Calculated properties

AlSiP [R3m] (+0.75% biaxial strain in the (11-20) plane) was studied in PBEsol0, where its calculated band gap equals 2.35 eV.

VMo [Cmmm] was studied in DFT (r2SCAN), where its volume equals 14.4 Å³/atom.

When unstrained SiO2 (P42/mnm) is measured, the optical gap is 8.75 eV (single crystal, 290 K, optical absorption threshold). Within DD-RSH-CAM, orthorhombic tridymite (SiO2) [C2221] (-1% biaxial strain in the (001) plane) is found to have a calculated smallest direct gap of 11.04 eV.

Within DFT (PBEsol), Os$_3$As$_2$ [P$\bar{3}$m1] (+3% shear strain between [0001] and [11-20]) (remark: without LO-TO splitting) is found to have a top optical phonon of 280 cm-1.

In experiments on CdS (P63mc), the band gap is 2.5 eV (298 K). CdS [R3m] was studied in DFT (r2SCAN), where its calculated smallest direct gap equals 1.600 eV.

Within vdW-DF3-opt1, Hf$_2$Cr$_3$Mn [R$\bar{3}$m] is found to have a calculated band gap of 0.00 eV.

Within DFT-LDA, In$_4$N$_3$As [P3m1] (-3.6% uniaxial strain along [0001], other dimensions held) is found to have a calculated band gap of 0.00 eV.

Within DFT (PBEsol), In$_2$Al$_2$AsSb$_3$ [P3m1] is found to have a shear modulus (Hill average) of 24.35 GPa, a Young's modulus (Hill average) of 62.95 GPa, an elastic constant C11 of 85.60 GPa, an elastic constant C12 of 37.39 GPa, an elastic constant C13 of 26.79 GPa and an elastic constant C33 of 102.8 GPa.

TaAu [P4/mmm] was studied in EAM (force field) (remark: doubtful: it relaxed to a cell whose proportions differ from the given one's by over 8%), where its lowest optical phonon at the zone centre (negative if imaginary) equals 56.47 cm⁻¹.

MgCdSnS$_3$ [P3m1] (+0.5% biaxial strain in the (11-20) plane) was studied in r²SCAN+D3(BJ), where its energy relative to the unstrained cell equals 0.413 meV/atom and its mean in-plane stress, positive in tension equals 0.642 GPa.

In experiments on unstrained CdGa2Te4 (I-4), the highest zone-centre phonon is 234 cm⁻¹ (Raman scattering). CdGa2Te4 [R-3m] (on the lattice of MgGa2Te4) was studied in r²SCAN+D3(BJ) (remark: without LO-TO splitting), where its top optical phonon equals 263 cm-1.

Within HSE03, Ta2CuPdAl2 [C2/m] is found to have a lowest optical phonon at the zone centre (negative if imaginary) of 78.21 cm⁻¹.

Cs$_2$BiOF$_5$ [I4mm] was studied in DFT (PBEsol) (remark: doubtful), where its hole mass (harmonic mean over directions) equals 3.490 m_e.

ZnSiN$_2$ [R$\bar{3}$m] was studied in DFT (r2SCAN), where its energy of formation equals -0.48 eV/atom.

In experiments on H2 (solid, P63/mmc) at ambient pressure, the optical gap is 11.1 eV (solid hydrogen, absorption edge, approximate). Within rSCAN, H [Pa-3] (at 4 GPa) is found to have a calculated band gap of 8.65 eV.

Within DFT (r2SCAN), Ag$_4$ICl$_3$ [Pm$\bar{3}$m] is found to have a mean electron mass of 0.26 m_e.